Calculated properties

HSE06 predicts that a (100)-oriented surface of Ge2Rh2Sm (I4/mmm) (4.1 Å film) has a computed band gap Eg of 0.0 eV.
HSE06 gives a (10-10)-oriented surface of Cu3Ni3Ti2 (R32) (5.9 Å film) a computed band gap Eg of 0.0 eV.
HSE06 gives As4BrCa8ClI2 (P2/m) a computed band gap Eg of 2.3 eV.
HSE06 gives a (110)-oriented surface of InNb8 (I4/mmm) (13.9 Å film) a computed band gap Eg of 0.0 eV.
HSE06 gives the (100) surface of Al5P2AsSb2 (Imm2) (4.1 Å film) a computed band gap Eg of 2.6 eV.
Measurements on Al0.8In0.2N (alloy, P63mc) find a band gap of 4.44 eV (film, in the basal plane, 300 K, spectroscopic ellipsometry). HISS predicts that a (100)-oriented surface of Al4InN5 (I-4) (14.2 Å film) has a computed band gap Eg of 2.7 eV.
vdW-DF3-opt2 gives CsKNa2Se2 (P4mm) a computed band gap Eg of 1.9 eV.
HSE06 gives samarium orthovanadate (I4_1/a) a computed band gap Eg of 0.0 eV.
HSE06 gives Al3Pt2Sr2 (C2/m) a computed band gap Eg of 0.0 eV.
In the lab, bulk ZnCN2 (I-42d) shows a band gap of 4.32 eV (indirect gap). r2SCAN predicts that the (110) surface of ZnCN2 (I-42d) (15.5 Å film) has a computed band gap Eg of 3.4 eV.
HSE06 predicts that a (010) film of Bi7La3 (about 13 Å thick, with Sb for the outermost Bi) has a computed band gap Eg of 0.0 eV.
N12-SX predicts that a (001)-oriented surface of CaO5Sr4 (I4/m) (7.6 Å film) has a computed band gap Eg of 3.3 eV.
HSE06 gives the (10-10) surface of TiCoGe (P63mc) (10.3 Å film) a computed band gap Eg of 0.0 eV.
GAM gives Ru5Si4Ti (P4/mmm) a computed band gap Eg of 0.0 eV.
HSEsol predicts that BiIn2SbSn2 (P-4m2) has a computed band gap Eg of 0.0 eV.
HSE06 predicts that a (001)-oriented surface of Ag4As2Ba (P4_2/mnm) (6.4 Å film) has a computed band gap Eg of 0.0 eV.
HISS predicts that the (11-20) surface of Co3NiCu2 (P-6m2) (6.2 Å film) has a computed band gap Eg of 0.0 eV.
HSE06 predicts that a (001) film of MgZrN2 (about 11 Å thick ({11-20} on the underlying hexagonal axes)) has a computed band gap Eg of 2.5 eV.
HSE06 predicts that a (100)-oriented surface of Cu13Ni2 (P-1) (8.1 Å film) has a computed band gap Eg of 0.0 eV.
HSEsol+SOC gives a (001) film of PtSiY2 (about 7 Å thick (on the ordered crystal's own axes)) a computed band gap Eg of 0.0 eV.
TM predicts that BaNiO6SbSr (F-43m) has a computed band gap Eg of 0.0 eV.
HSE06 predicts that AlCa3O (Pm-3m) has a computed band gap Eg of 0.0 eV.
HSE06 predicts that Nb5C2 (C2/c) has a computed band gap Eg of 0.0 eV.
HSE06 gives ScMnFe2C (P4/mmm) a computed band gap Eg of 0.0 eV.